At the Stillinger-Weber (force field) level, Cd3Zn2Se2Te3 [Imm2] shows a bulk elastic modulus of 50 GPa. At the WC level, Ba<sub>2</sub>Au<sub>2</sub>Zn [#12] ((001) plane strained biaxially by +0.8%) shows a DOS within ~0.2 eV of E<sub>F</sub> of 0.639 states/eV per atom. At the PBEsol level, V<sub>2</sub>MnIr<sub>9</sub> [#123] (remark: not the ground state) shows a transverse sound velocity v<sub>t</sub> of the polycrystalline aggregate of 3.415 km s⁻¹ and a Debye temperature from elastic wave velocities of 471.5 K. According to r²SCAN+D3(BJ), C<sub>4</sub>H<sub>2</sub>N<sub>2</sub>O<sub>4</sub> [#14] (remark: without LO-TO splitting) has a highest optical phonon frequency at Γ of 3308 1/cm. According to HSE06, tetragonal zircon BiVO<sub>4</sub> ((100) plane strained biaxially by +0.8%) has a calculated smallest direct gap of 3.902 eV, a total energy per atom referenced to zero strain of 1.750 meV per atom and a mean in-plane stress σ<sub>∥</sub> (positive = tensile) of 2.187 GPa. At the r2SCAN level, Sr<sub>2</sub>IrO<sub>4</sub> [#123] shows an average volume per atom of 16.5 Å³/atom. Experimentally, Sr2IrO4 (I41/acd) has a volume of 13.89 Å³/atom (diffraction). At the SevenNet-l3i5 (machine-learned potential) level, MnCo2Al3 [P4/mmm] shows a bulk elastic modulus of 183 GPa. According to optB88-vdW, SiO2 [P6222] (-0.8% uniaxial strain along [0001]) has a total energy per atom referenced to zero strain of 0.230 meV per atom and a uniaxial normal stress (compression negative) of -0.733 GPa. According to r2SCAN, Be2Zn5S7 [R3m] has an average volume per atom of 18.1 Å³/atom. At the r²SCAN-L level, Hf [#166] shows an average volume per atom of 22.4 Å³/atom. In experiments on Hf (P63/mmc), the volume is 22.35 Å³/atom (diffraction). At the PET-OMat-S (machine-learned potential) level, ZnHfO<sub>3</sub> [#161] (remark: without LO-TO splitting) shows a highest optical phonon frequency at Γ of 736 1/cm. At the PBEsol level, Fe3Ni5 [P4/mmm] (on the lattice of Pt3Ni5) shows a mean nearest-neighbor separation of 2.550 angstrom and a Fe-site bond length averaged over the 12 nearest neighbours of 2.590 angstrom.